First-principles data

At the DFT-PBEsol level, CdTe2Zn (Pmc21) shows an ω_max(Γ) of the simulation cell of 179.4 1/cm. According to PET-OMAD-S (machine-learned potential), mercuric sulfide (HgS) (P42/mnm) has an ω_max(Γ) of the simulation cell of 292.8 1/cm. According to HSE06+D3(BJ), Cl4Ga3O4Tl (Fmm2) has an ω_max(Γ) of the simulation cell of 738.6 1/cm. At the DFT-PBEsol level, Au2In7Sn (P1) shows an ω_max(Γ) of the simulation cell of 143.3 1/cm. At the PET-OMat-S (machine-learned potential) level, Ga3N2As (Imm2) shows an ω_max(Γ) of the simulation cell of 564.6 1/cm. At the hybrid DFT (HSE06) level, GeMg2O6Si (C2/m) shows an ω_max(Γ) of the simulation cell of 801.9 1/cm and a mixing energy relative to MgSiO3 and MgGeO3 in the Cmcm structure of 9.499 meV/atom. According to r2SCAN+D3(BJ), At2La2SSe (Cm) has an ω_max(Γ) of the simulation cell of 248.7 1/cm and a mixing energy relative to LaSAt and LaSeAt in the R-3m structure of 11.59 meV/atom. According to DFT (r2SCAN), MgO6Sn2Zn (Imm2) has an ω_max(Γ) of the simulation cell of 755.0 1/cm and a mixing energy relative to ZnSnO3 and MgSnO3 in the Amm2 structure of 0.824 meV/atom. According to PET-OMat-S (machine-learned potential), L12 CrPd3 (Pm-3m) (uniaxially strained by -1.5% along [001], zero transverse strain) has an ω_max(Γ) of the simulation cell of 253.2 1/cm, a ΔE vs. the undeformed cell of 2.022 meV/atom and a uniaxial stress (tension positive) of -2.914 GPa. At the DFT (r2SCAN) level, Hg4MgSeTe5Zn (Cm) shows an ω_max(Γ) of the simulation cell of 253.5 1/cm and a mixing energy relative to Hg4Zn2SeTe5 and Hg4Mg2SeTe5 in the Cm structure of -10.39 meV/atom. According to DFT-PBEsol, Ba2ZrSnO6 (Fm-3m) has an ω_max(Γ) of the simulation cell of 771.3 1/cm. At the SevenNet-l3i5 (machine-learned potential) level, FHLu2O2 (R3m) shows an ω_max(Γ) of the simulation cell of 1069 1/cm and a mixing energy relative to LuOH and LuOF in the R-3m structure of 50.78 meV/atom. According to PET-MAD-S 1.6 (machine-learned potential), YRh2Al2 (Fmmm) has an ω_max(Γ) of the simulation cell of 399.0 1/cm. At the DFT (r2SCAN) level, Be4O3Se (P-43m) shows an ω_max(Γ) of the simulation cell of 961.1 1/cm and a mixing energy relative to BeSe and BeO in the F-43m structure of 456.5 meV/atom. At the rigid-ion Morse (force field) level, SiGeO4 (Cc) (remark: doubtful) shows an ω_max(Γ) of the simulation cell of 1111 1/cm. According to DFT-PBEsol, TaIrCoAl (R3m) (-1% biaxial strain in the (110) plane) has an ω_max(Γ) of the simulation cell of 317.4 1/cm, a largest on-site spin moment of 1.265 Bohr magnetons, a ΔE vs. the undeformed cell of 3.447 meV/atom and an average in-plane stress (tensile positive) of -4.002 GPa. According to PET-MAD-S 1.6 (machine-learned potential), strontium arsenide (Sr3As2) (P-3m1) (remark: doubtful: it relaxed to a cell whose proportions differ from the given one's by over 8%) has an ω_max(Γ) of the simulation cell of 171.3 1/cm. According to DFT (r2SCAN), GaOPS2Se (P1) has an ω_max(Γ) of the simulation cell of 972.3 1/cm and a mixing energy relative to GaPOS3 and GaPOSe3 in the P1 structure of 0.684 meV/atom. According to DFT (r2SCAN), K3RbCl4F4 (Amm2) has an ω_max(Γ) of the simulation cell of 435.1 1/cm and a mixing energy relative to RbClF and KClF in the I4/mmm structure of 4.955 meV/atom. At the DFT (r2SCAN) level, Ag5In (P2/m) shows an ω_max(Γ) of the simulation cell of 160.0 1/cm. At the DFT (r2SCAN) level, cubic double perovskite MnO6Sr2W shows an ω_max(Γ) of the simulation cell of 850.8 1/cm and a largest on-site spin moment of 4.271 Bohr magnetons. As measured, MnO6Sr2W (P21/c) has an ordered moment of 4.54 μB (for Mn, 2.4 K, neutron powder diffraction). According to MACE-MPA-0 (machine-learned potential), RbLi7O4 (P-43m) has an ω_max(Γ) of the simulation cell of 566.6 1/cm. At the DFT (LDA) level, Mg3MnO4 (Pm-3m) shows an ω_max(Γ) of the simulation cell of 553.3 1/cm and a largest on-site spin moment of 3.993 Bohr magnetons. According to DFT-PBEsol, BaMnOS (P21/m) ((010) in-plane biaxial strain of -1%) (remark: doubtful: it relaxed to a cell whose proportions differ from the given one's by over 8%) has an ω_max(Γ) of the simulation cell of 627.1 1/cm, a largest on-site spin moment of 3.409 Bohr magnetons, a ΔE vs. the undeformed cell of 1.969 meV/atom and an average in-plane stress (tensile positive) of -1.697 GPa.